Simulation summary

crystal  space group  theory  result  experiment
TlInP2Se6  No. 2  r2SCAN, corrected for spin-orbit coupling  formation energy -0.37 eV/atom  -
Zn2MoO4(SeO3)  No. 4  PBE  volume 15.0 Å³/atom  volume = 13.87 Å³/atom (293 K, diffraction)
Cr  Im-3m  r2SCAN+D3  lattice constant a 2.938 Å  a = 2.885 Å (annealed, X-ray diffraction)
Ti3SiC2 MAX phase  -  r²SCAN  volume 12.0 Å³/atom  volume = 11.89 Å³/atom (diffraction)